Simulation summary

| compound | symmetry | system | experiment | theory | remark | result |
|---|---|---|---|---|---|---|
| tetragonal La2GaAlO6 | P4/mmm | - | - | MACE-MPA-0 (machine-learned potential) | - | lowest ω_opt(Γ) (< 0 if imaginary) 62.38 cm^-1 |
| Al6TeS2Se3 | - | 2D form | - | PBE | - | computed band gap Eg 2.0 eV |
| hexagonal MoPdGe | P-62m | - | - | MACE-MPA-0 (machine-learned potential) | doubtful: it relaxed to a cell whose proportions differ from the given one's by over 8% | single-crystal elastic constant C44 114.8 GPa; ν_VRH 0.354; polycrystalline longitudinal elastic wave velocity vl 5.309 km/s; transverse sound velocity vt of the polycrystalline aggregate 2.527 km/s; θD from elastic constants 343.6 K |
| rhombohedral Mg2SSe | R-3m | - | - | PBEsol | - | mean atomic volume 19 Å³ per atom |
| CsCl-type FeRh | - | - | saturation moment per atom 1.85 μB (CsCl-type, polycrystal, 52.0 at.% Rh; high-temperature ferromagnetic phase, extrapolated to 0 K, magnetization) | r²SCAN | - | magnetization M 2.2 μ_B/atom |
| orthorhombic KLiFeO2 | Cccm | - | - | r²SCAN | - | highest spin magnetic moment among all atomic sites 3.420 Bohr magnetons |
| rhombohedral CaCN2 | R-3m | (0001) biaxial strain, ε = -1% | unstrained CaCN2 (R-3m): highest zone-centre phonon 2031 cm⁻¹ (powder, IR absorption) | PBEsol | without LO-TO splitting | highest optical phonon frequency at Γ 2081 cm^-1 |
| alpha-cristobalite SiO2 | P41212 | -1% [110] uniaxial strain | SiO2 (amorphous): electron mass 0.5 m_e (film, tunnelling effective mass, thermally grown thin oxide, Fowler-Nordheim tunnelling) | PBEsol | - | CBM effective mass 0.54 m₀ |
| monoclinic AgSbCl4 | C2/m | (100) biaxial strain, ε = +2% | - | PBE+D3(BJ) | - | unit-cell edge length a 11.60 Å; length of lattice vector b 4.022 Å; unit-cell parameter c 7.130 Å; crystal density 3.762 g/cm3; mean distance to the closest neighbouring atom 2.679 Å; shortest Cl–neighbor distance in the first coordination shell 2.642 Å |
| rhombohedral FePt | R-3m | - | FePt (P4/mmm): formation enthalpy -46 kJ/mol, or -0.2384 eV/atom (high-temperature direct synthesis calorimetry) | LDA | doubtful: it includes the strain energy of another functional's geometry | heat of formation 0.0 eV per atom |
| orthorhombic TiTaCo3Al3 | Pmm2 | - | - | EAM (force field) | doubtful: it relaxed to a cell whose proportions differ from the given one's by over 8% | polycrystalline shear modulus in the Voigt-Reuss-Hill approximation 35.30 GPa; Young's modulus (Voigt–Reuss–Hill average) 97.65 GPa; ν_VRH 0.383; polycrystalline longitudinal elastic wave velocity vl 5.176 km/s; transverse sound velocity vt of the polycrystalline aggregate 2.253 km/s; θD from elastic constants 310.5 K |
| Co3Ni2Si10 | I4/mmm | - | - | LDA (VWN) | - | near-Fermi-level density of states (DOS, window half-width ≈ 0.4 eV) 0.219 states/eV per atom |
| orthorhombic SrSb2V2O9 | Aea2 | - | - | PBE+U | - | highest spin magnetic moment among all atomic sites 0.000 Bohr magnetons |
| trigonal In5Ga3Se8 | P3m1 | - | - | r2SCAN+D3(BJ) | - | mean atomic volume 28 Å³ per atom |
| WMoSe3Te | - | 2D form, +0.75% in-plane uniaxial strain perpendicular to the shortest lattice vector | - | HSE06@PBE | - | computed Eg (direct) 1.788 eV |
| Au | Fm-3m | - | bulk modulus 171.7 GPa (cubic, 298 K, adiabatic) | r²SCAN | - | bulk elastic modulus 156 GPa |
| trigonal MgCdHgSe3 | P3m1 | +1.6% biaxial (11-20) strain at constant perpendicular cell length | - | r²SCAN | - | CBM effective mass 0.07 m₀ |
| rhombohedral TaMoC2 | R-3m | +3.6% biaxial (10-10) strain at constant perpendicular cell length | - | PET-OMat-S (machine-learned potential) | - | strain energy per atom 58.11 meV atom⁻¹; average in-plane normal stress (+ tensile, − compressive) 22.26 GPa |
| tungstenite (WS2) | P63/mmc | at p = 0.5 GPa | WS2 (P63/mmc) at ambient pressure: band gap 1.35 eV (indirect, bulk) | HSE06@PBE | - | computed band gap Eg 1.4 eV |
| rhombohedral InAlO3 | R32 | -3.6% biaxial (10-10) strain at constant perpendicular cell length | - | PBE | - | CBM effective mass 0.29 m₀ |
| monoclinic Li4SbVO6 | C2 | - | - | MACE-MPA-0 (machine-learned potential) | - | lowest ω_opt(Γ) (< 0 if imaginary) 127.7 cm^-1 |
| monoclinic CuScCl4 | P2/m | - | - | optB88-vdW | doubtful | hole effective mass (harmonic mean over directions) 2.172 m₀ |
| NaCl-type BaS | - | under uniaxial strain of +2% in the [110] direction, other dimensions fixed | - | AM05 | - | strain energy per atom 3.167 meV atom⁻¹; uniaxial normal stress (compression negative) 1.531 GPa |
| orthorhombic BaSr2Ti3O9 | Cmmm | - | - | rigid-ion Morse (force field) | - | polycrystalline shear modulus in the Voigt-Reuss-Hill approximation 92.18 GPa; Young's modulus (Voigt–Reuss–Hill average) 233.5 GPa; ν_VRH 0.266; polycrystalline longitudinal elastic wave velocity vl 7.327 km/s; transverse sound velocity vt of the polycrystalline aggregate 4.135 km/s; θD from elastic constants 592.9 K |
| β-Si3N4 | P63/m | at p = 3 GPa | - | PBEsol | - | hole effective mass (harmonic mean over directions) 1.004 m₀ |
| Cd2SeTe | R3m | - | - | PBE+D4 | without LO-TO splitting | highest optical phonon frequency at Γ 175 cm^-1 |
| MgCdZnO3 | P1 | P1 order with 69% unlike pairs | - | LDA+U | doubtful: it includes the strain energy of another functional's geometry | energy relative to the Cm ordering with 50% unlike pairs -18.58 meV atom⁻¹ |
| AlN | - | +1.5% biaxial (0001) strain at constant perpendicular cell length | AlN (F-43m): highest zone-centre phonon 646 cm⁻¹ (film, infrared spectroscopic ellipsometry) | PBE | without LO-TO splitting | highest optical phonon frequency at Γ 689 cm^-1 |
| SnZnTe2 | - | 2D form, isotropic in-plane strain of +3% | - | PBE | - | CBM effective mass 0.12 m₀ |
| tetragonal Mg2Pb3Se5 | I4/mmm | +1.6% [100] uniaxial strain | - | PBE | - | CBM effective mass 0.22 m₀ |
| rock-salt MgTe | - | -2% [111] uniaxial strain | unstrained MgTe (F-43m): band gap 3.5 eV (quoted in the Experimental column of Table 1) | PBE+D3(BJ) | - | computed band gap Eg 0.3 eV |
| trigonal Ba2ZrTiSe6 | P-3m1 | - | - | PET-OMAD-S (machine-learned potential) | - | mean atomic volume 26 Å³ per atom |